A substitutional chromium impurity at the tungsten site in TaWS$_{3}$Te (P3m1) (1-in-4 replacement) was studied in rev-vdW-DF2 (remark: doubtful), where its DOS within ~0.4 eV of E$_{F}$ equals 0.386 states/eV per atom.
Within WC, a two-dimensional crystal of TaNbCS$_{2}$ is found to have a DOS within ~0.4 eV of E$_{F}$ of 0.281 states/eV per atom.
Within r²SCAN, rock-salt InN (Fm-3m) is found to have a DOS within ~0.4 eV of E$_{F}$ of 0.012 states/eV per atom.
Within BLYP, a substitutional silicon impurity at the antimony site in famatinite (Cu$_{3}$SbS$_{4}$) (1-in-4 replacement) is found to have a DOS within ~0.4 eV of E$_{F}$ of 0.276 states/eV per atom.
hcp Ni (P63/mmc) was studied in vdW-DF-C09, where its DOS within ~0.4 eV of E$_{F}$ equals 1.673 states/eV per atom, its spin polarization near the Fermi level equals -66.67 % and its largest local spin magnetic moment μ$_{spin}$ equals 0.604 Bohr magnetons. In the lab, Ni (Fm-3m) shows an ordered moment of 0.62 μB (for Ni, neutron scattering).
Within GGA-PBE, a substitutional zinc impurity at the palladium site in SrPd$_{2}$As$_{2}$ (P2/m) (1-in-12 replacement) is found to have a DOS within ~0.4 eV of E$_{F}$ of 0.363 states/eV per atom.
Within WC, a neutral Mg vacancy in antifluorite Mg2Sn (Fm-3m) (24-atom cell) (remark: doubtful) is found to have a DOS within ~0.4 eV of E$_{F}$ of 0.248 states/eV per atom.
Within GGA-PBE, a neutral native carbon interstitial in HfTa$_{2}$Mo$_{2}$C$_{5}$ (C2/m) (30-atom supercell) is found to have a DOS within ~0.4 eV of E$_{F}$ of 0.363 states/eV per atom.
NiAg2 (Fmmm) was studied in GGA-PBE (remark: doubtful), where its DOS within ~0.4 eV of E$_{F}$ equals 0.769 states/eV per atom.
A neutral germanium vacancy (site 3 of 4) in ordered Sn$_{0.375}$Ge$_{0.625}$ (Amm2) (32-atom supercell) was studied in GGA-PBE, where its DOS within ~0.4 eV of E$_{F}$ equals 0.277 states/eV per atom.
NiAl$_{2}$ (P-3m1) was studied in LDA, where its DOS within ~0.4 eV of E$_{F}$ equals 0.449 states/eV per atom.
Within GGA-PBE, a substitutional indium impurity at the copper site in petříčekite (copper diselenide) (1-in-8 replacement) is found to have a DOS within ~0.4 eV of E$_{F}$ of 0.417 states/eV per atom.
A substitutional silver impurity at the rhodium site in RhCo (R-3m) (1-in-16 replacement) was studied in r²SCAN+rVV10, where its DOS within ~0.4 eV of E$_{F}$ equals 0.954 states/eV per atom, its spin polarization near the Fermi level equals -54.77 %, its total magnetic moment per cell equals 42.34 Bohr magnetons and its largest local spin magnetic moment μ$_{spin}$ equals 2.186 Bohr magnetons.
A substitutional platinum impurity at the gold site in AuCu$_{3}$ (P-6m2) (25% Pt doping) was studied in PW91 (remark: doubtful), where its DOS within ~0.4 eV of E$_{F}$ equals 0.330 states/eV per atom.
MnPd4Zn (P21/m) was studied in GGA-PBE (remark: not the ground state), where its DOS within ~0.4 eV of E$_{F}$ equals 0.439 states/eV per atom, its spin polarization near the Fermi level equals 3.72 % and its largest local spin magnetic moment μ$_{spin}$ equals 3.894 Bohr magnetons.
Within GGA-PBE, MoVS$_{2}$Se$_{2}$ (P3m1) is found to have a DOS within ~0.4 eV of E$_{F}$ of 0.284 states/eV per atom, a spin polarization near the Fermi level of -23.77 % and a largest local spin magnetic moment μ$_{spin}$ of 0.766 Bohr magnetons.
A substitutional niobium impurity at the tantalum site (site 1 of 2) in Ta$_{3}$Mo$_{2}$C$_{5}$ (C2/m) (1-in-9 replacement) was studied in GGA-PBE (remark: doubtful: the cells may differ in a second way, such as a distortion that only some of them made, so their differences needn't come from the stated change), where its DOS within ~0.4 eV of E$_{F}$ equals 0.376 states/eV per atom.
Within r²SCAN, a neutral H interstitial in RuIn2 (Fddd) (24-atom cell) is found to have a DOS within ~0.4 eV of E$_{F}$ of 0.291 states/eV per atom.
A neutral oxygen interstitial defect in TaNbW$_{2}$Se$_{8}$ (Pmm2) (24-atom supercell) was studied in rSCAN, where its DOS within ~0.4 eV of E$_{F}$ equals 0.230 states/eV per atom.
LiAgFeNi$_{3}$O$_{8}$ (R3m) was studied in PBE+U, where its DOS within ~0.4 eV of E$_{F}$ equals 0.459 states/eV per atom, its spin polarization near the Fermi level equals 96.80 % and its largest local spin magnetic moment μ$_{spin}$ equals 3.865 Bohr magnetons.
LaBi2GaBr3 (P4/mmm) was studied in GGA-PBEsol, where its DOS within ~0.4 eV of E$_{F}$ equals 0.464 states/eV per atom.
HfZrCN (P3m1) was studied in GGA-PBEsol, where its DOS within ~0.4 eV of E$_{F}$ equals 0.314 states/eV per atom.
A substitutional gallium impurity at the iron site in a sheet of FeI$_{2}$ (ferrous iodide) (biaxial strain ε$_{∥}$ = +0.5%, Ga doping level 25%) was studied in r²SCAN (remark: not the ground state; doubtful: the average over energy may be far from the value at the Fermi level itself, and can even change the other way), where its DOS within ~0.4 eV of E$_{F}$ equals 0.321 states/eV per atom.
Within r²SCAN, a substitutional antimony impurity at the silicon site in Ca$_{2}$Mg$_{3}$Si (R-3m) (1-in-4 replacement) is found to have a DOS within ~0.4 eV of E$_{F}$ of 0.563 states/eV per atom.
VPtSi (F-43m) was studied in r²SCAN, where its DOS within ~0.4 eV of E$_{F}$ equals 0.633 states/eV per atom, its spin polarization near the Fermi level equals 99.30 % and its largest local spin magnetic moment μ$_{spin}$ equals 1.109 Bohr magnetons.
Within GGA-PBEsol, a neutral magnesium vacancy in MgScB$_{4}$ (Pmmm) (24-atom supercell) is found to have a DOS within ~0.4 eV of E$_{F}$ of 0.211 states/eV per atom.
A substitutional titanium impurity at the hafnium site (next to 6 N) in Hf$_{3}$TaC$_{2}$N$_{2}$ (R-3m) (1-in-12 replacement) was studied in GGA-PBEsol, where its DOS within ~0.4 eV of E$_{F}$ equals 0.300 states/eV per atom.
Within GGA-PBE, a neutral niobium vacancy (site 1 of 2) in ZrNb$_{3}$C$_{4}$ (R-3m) (32-atom supercell) is found to have a DOS within ~0.4 eV of E$_{F}$ of 0.304 states/eV per atom.
CaPbSn$_{2}$ (P2/m) was studied in GGA-PBE (remark: doubtful), where its DOS within ~0.4 eV of E$_{F}$ equals 0.470 states/eV per atom.
Within r²SCAN, ZrSi$_{2}$ (zirconium disilicide) (Fddd) is found to have a DOS within ~0.4 eV of E$_{F}$ of 0.324 states/eV per atom.
Ga substituting for Si (site 4 of 9) in GeSi9C4 (Cm) (1 in 18) was studied in r²SCAN, where its DOS within ~0.4 eV of E$_{F}$ equals 0.096 states/eV per atom.
Within r²SCAN, Fe3C (Pnma) is found to have a DOS within ~0.4 eV of E$_{F}$ of 0.581 states/eV per atom, a spin polarization near the Fermi level of -39.70 % and a largest local spin magnetic moment μ$_{spin}$ of 2.444 Bohr magnetons.